Simulation summary

- WNi3In2 intermetallic in P4/mmm: HSE ΔHf 0.0 eV atom⁻¹
- FrCsAt2 in P4/mmm: r²SCAN (remark: without LO-TO splitting) highest optical phonon frequency at Γ 53 cm⁻¹
- AlGaAsSb in Cc: HSE mass per unit volume 4.707 g/cm3, mean nearest-neighbour distance 2.519 Å, a 8.375 Å, b-axis length 8.375 Å, lattice parameter c 7.233 Å, conventional unit cell angle β 125.3 °
- LaGeN2F in Cmcm, under uniaxial strain of -1.6% in the [100] direction: r²SCAN lowest optical phonon frequency at Γ (imaginary shown as negative) 57.96 cm⁻¹
- yttrium molybdenum nitride YMoN3 in P21/m: HSE a 5.544 Å, b-axis length 3.654 Å, lattice parameter c 7.976 Å, mass per unit volume 4.955 g/cm3, mean nearest-neighbour distance 1.929 Å, conventional unit cell angle β 109.8 °
- SrAgBi intermetallic in P63/mmc: MACE-MPA-0+D3(BJ) (machine-learned potential) ΔHf -0.6 eV atom⁻¹
- WGe5C6 in C222, at 6 GPa: r²SCAN average DOS within approximately ±0.4 eV of the Fermi level 0.307 states/eV per atom
- SiGe in P63mc: GGA-PBEsol mean atomic volume 21 Å³ per atom
- Zr2Ir3In2 in R-3m: GGA-PBEsol average DOS within approximately ±0.2 eV of the Fermi level 0.322 states/eV per atom, Voigt–Reuss–Hill shear modulus 53.40 GPa, Hill Young's modulus EH 144.6 GPa, elastic stiffness c11 254.6 GPa, elastic stiffness c12 130.4 GPa, elastic stiffness c13 120.8 GPa
- chalcopyrite copper thiogallate in I-42d: PET-OMat-S (machine-learned potential) mean atomic volume 19 Å³ per atom; vs experiment: volume = 18.72 Å³/atom (diffraction)
- MgB2SiO6 in R-3: r²SCAN (remark: doubtful) mh* (harmonic average over directions) 1.407 m0
- PbSi3CGe3 in Pmm2: r²SCAN average DOS within approximately ±0.2 eV of the Fermi level 0.010 states/eV per atom
- ZrSn3S3Se5 in P3m1: rVV10 lowest optical phonon frequency at Γ (imaginary shown as negative) 15.72 cm⁻¹
- Cd2SnSiAs4 in I-42m, under uniaxial strain of +2.4% in the [100] direction: r2SCAN+SOC average DOS within approximately ±0.2 eV of the Fermi level 0.049 states/eV per atom
- Ga2Al3P3Sb2 in Imm2: GGA-PBEsol (remark: doubtful) static dielectric constant κ 13
- InBiSb2Se2Te4 in Pm: HSE06+D3(BJ) calculated lowest direct bandgap 0.879 eV
- chromium disilicide in Fddd, (001) biaxial strain, ε = +3%: HSE calculated E_gap 0.8 eV; vs experiment: unstrained CrSi2 (C40, P6222): band gap = 0.35 eV (thermal gap, resistivity and Hall effect)
- tantalum titanium vanadium nitride Ta2TiVN4 in P4mm: r2SCAN+rVV10 mean atomic volume 10 Å³ per atom
- gallium aluminum nitride GaAlN2 in Pmmn, applied [010]–[001] shear of +1.5%: PET-OMAD-S (machine-learned potential) strain energy per atom 1.481 meV/atom, tangential stress 3.577 GPa
- osmium arsenide Os3As2 in P-3m1, applied [0001]–[11-20] shear of +3%: r²SCAN (remark: without LO-TO splitting) highest optical phonon frequency at Γ 283 cm⁻¹
- Li3In intermetallic in Fm-3m, at 3 GPa: AM05 calculated E_gap 0.0 eV
- hafnium tantalum oxide Hf3TaO in Pm-3m, +4.5% uniaxial deformation along [110], cell otherwise fixed: r²SCAN average DOS within approximately ±0.2 eV of the Fermi level 0.460 states/eV per atom, strain energy per atom 30.80 meV/atom, uniaxial stress (+ tensile, − compressive) 12.00 GPa
- SnSiS4 in I-4: r²SCAN ΔHf -0.6 eV atom⁻¹
- cadmium zinc oxide CdZn3O4 in P-4m2: MACE-MPA-0 (machine-learned potential) bulk modulus 115 GPa
- Ni7Zn intermetallic in Fm-3m: OFR2 net magnetization 0.4 μB/atom
- As2S2Te in R3m: rVV10 ΔHf -0.1 eV atom⁻¹
- Sc4Zr in I4/m: HISS lowest optical phonon frequency at Γ (imaginary shown as negative) 77.80 cm⁻¹
- Pb2Cd2S3Te in Cm: LDA (remark: doubtful: it relaxed to a cell whose proportions differ from the given one's by over 8%) calculated lowest direct bandgap 0.633 eV
- TiSi2C3 in I-4m2: HSE calculated E_gap 1.7 eV
- aluminum niobium boride AlNb2B6 in P6/mmm: r2SCAN+rVV10 average DOS within approximately ±0.2 eV of the Fermi level 0.234 states/eV per atom
- Ba2CdC3N6 in C2/m: GGA-PBEsol ε∞ (isotropic average) 3.725, mean long-wavelength refractive index 1.930
- cadmium lanthanum nitride CdLa2N2 in I4/mmm: GGA-PBEsol calculated E_gap 0.0 eV